Computed values

With hybrid DFT (HSE06), we obtain for tetragonal As4CdMgSn2 (space group No. 82) a calculated Eg^dir of 0.84 eV.
Calculations on monoclinic GdIO4Sb2 (space group No. 14) with hybrid DFT (HSE06) yield a calculated Eg^dir of 2.97 eV and a calculated energy gap including spin-orbit interaction of 2.83 eV.
Calculations on BiTa3O9 (space group Pnma) with hybrid DFT (HSE06) yield a calculated Eg^dir of 4.13 eV, a calculated energy gap including spin-orbit interaction of 4.00 eV, a density ρ of 9.43 g cm⁻³ and a signed distance to the hull of all other phases (positive above) of 22 meV per atom.
With hybrid DFT (HSE06), we obtain for half-Heusler FeNbSb a calculated Eg^dir of 2.13 eV.
With hybrid DFT (HSE06), we obtain for rhombohedral La2MgO6V (space group No. 148) a calculated Eg^dir of 2.90 eV and a calculated energy gap including spin-orbit interaction of 2.79 eV.
Calculations on CuGaTeS (space group I212121) with hybrid DFT (HSE06) yield a calculated Eg^dir of 1.35 eV and a calculated energy gap including spin-orbit interaction of 1.20 eV.
Calculations on orthorhombic AuErRaTe3 (space group No. 63) with hybrid DFT (HSE06) (remark: 4f levels left out) yield a calculated Eg^dir of 1.53 eV.
With hybrid DFT (HSE06), we obtain for AgCuIn2Se4 (space group I-4) a calculated Eg^dir of 0.82 eV and a calculated energy gap including spin-orbit interaction of 0.74 eV. Measurements on AgCuIn2Se4 (alloy, I-42d) find a band gap of 1.14 eV (film, optical absorption) and a band gap of 1.09 eV (film, 300 K, optical transmission).
With hybrid DFT (HSE06), we obtain for rhombohedral Bi4IrRh3S4 (space group No. 146) a calculated Eg^dir of 1.37 eV and a calculated energy gap including spin-orbit interaction of 0.62 eV.
Calculations on orthorhombic CdO6V2 (space group No. 60) with hybrid DFT (HSE06) yield a calculated Eg^dir of 3.72 eV.
Calculations on rhombohedral Ba2ClP (space group No. 166) with hybrid DFT (HSE06) yield a calculated Eg^dir of 1.90 eV and a calculated energy gap including spin-orbit interaction of 1.88 eV.
Calculations on SrCa(O2)2 (space group C2/m) with hybrid DFT (HSE06) yield a calculated Eg^dir of 4.69 eV.